* GaAlN2 (P4/mmm, No. 123): SCAN atomic volume 8.8 Å3/atom
* GeSiC2 (P3m1, No. 156), +1% biaxial strain parallel to (0001): LDA atomic volume 11.2 Å3/atom
* Sn2Ga2S5 (P-3m1): LDA atomic volume 19.9 Å3/atom [measured: Sn2Ga2S5 (Pna21): volume 23.33 Å³/atom (diffraction)]
* Li3Cd (Fm-3m): vdW-DF2 atomic volume 18.0 Å3/atom
* HfMoSe4 (P-3m1), +1.5% biaxial strain in the (0001) plane: PBE+D3(BJ) atomic volume 22.4 Å3/atom
* GeSn5N8 (F-43m, No. 216), -1.5% axial strain in the [001] direction: SCAN atomic volume 12.6 Å3/atom
* RuBi2FeO6 (C2/m, No. 12): PBEsol atomic volume 12.1 Å3/atom
* Zn2Al2S5 (P-3m1, No. 164): PBE+D3(BJ) atomic volume 17.0 Å3/atom
* LuYO3 (P3m1, No. 156), +1% axial strain in the [11-20] direction: PBEsol atomic volume 12.9 Å3/atom
* Al3NPAs (P3m1): PBEsol atomic volume 17.6 Å3/atom
* EuPt5Bi (R-3): PBE+U atomic volume 19.8 Å3/atom
* CdZnTe2 (P3m1, No. 156), under an applied pressure of 6 GPa: r2SCAN+SOC atomic volume 28.6 Å3/atom
* clinoenstatite (MgSiO3) (P21/c, No. 14), +1.6% biaxial strain parallel to (010): SevenNet-l3i5 (machine-learned potential) atomic volume 11.0 Å3/atom [measured: unstrained MgSiO3 (P21/c): volume 10.41 Å³/atom (diffraction)]
* WC-type NbN (P-6m2, No. 187), +1.5% biaxial strain parallel to (0001): PBEsol atomic volume 10.9 Å3/atom [measured: unstrained NbN (P-6m2): volume 10.44 Å³/atom (diffraction)]
* B1 CdS: MACE-MPA-0 (machine-learned potential) atomic volume 20.9 Å3/atom [measured: CdS (F-43m): volume 24.81 Å³/atom (diffraction)]
* CoCu3Al8 (C2, No. 5), +1.5% biaxial strain parallel to (001): EAM (force field) atomic volume 15.9 Å3/atom
* alpha-quartz GeO2 (P3121): PBE atomic volume 14.3 Å3/atom [measured: volume 13.54 Å³/atom (298 K, diffraction)]
* Ga3AlPAs3 (Pm, No. 6): PBEsol atomic volume 22.1 Å3/atom
* AgInAu2Sn (P3m1, No. 156), under an applied pressure of 2 GPa: SevenNet-0 (machine-learned potential) atomic volume 21.9 Å3/atom
* Mo2Se3Te (P3m1), -1% uniaxial strain along [11-20]: PBE+D3(BJ) atomic volume 20.6 Å3/atom
* InGaAl8As10 (Cm, No. 8), +1% biaxial strain parallel to (100): PBE atomic volume 24.5 Å3/atom
* wurtzite AlSb: PBEsol atomic volume 29.3 Å3/atom [measured: AlSb (F-43m): volume 28.86 Å³/atom (diffraction)]
* CdZnSe2 (P-4m2, No. 115): r2SCAN+D3(BJ)-ATM atomic volume 25.3 Å3/atom
* Co3Ru3Ni2 (Pmm2, No. 25): PBEsol atomic volume 11.4 Å3/atom
* PbSi3C2Ge2 (P3m1, No. 156), under an applied pressure of 12 GPa: PET-OMAD-S (machine-learned potential) atomic volume 14.6 Å3/atom
* PbMgSSe (Pmm2, No. 25): r2SCAN atomic volume 30.4 Å3/atom
* Pb3Si (R3m, No. 160): r2SCAN atomic volume 35.7 Å3/atom
* Nb4C2PS (P-6m2, No. 187): SevenNet-l3i5 (machine-learned potential) atomic volume 13.9 Å3/atom
* Sc2Ga2YN5 (I-4m2, No. 119): PBEsol atomic volume 13.7 Å3/atom
* Ta2VAl9 (Fmmm): PBE atomic volume 15.6 Å3/atom
* AuCu4In3 (P-6m2, No. 187): PBEsol atomic volume 17.1 Å3/atom
* KLaTiO4 (P4/nmm, No. 129), -1.6% biaxial strain parallel to (001): PBEsol atomic volume 13.8 Å3/atom [measured: unstrained KLaTiO4 (P4/nmm): volume 14.20 Å³/atom (298 K, diffraction)]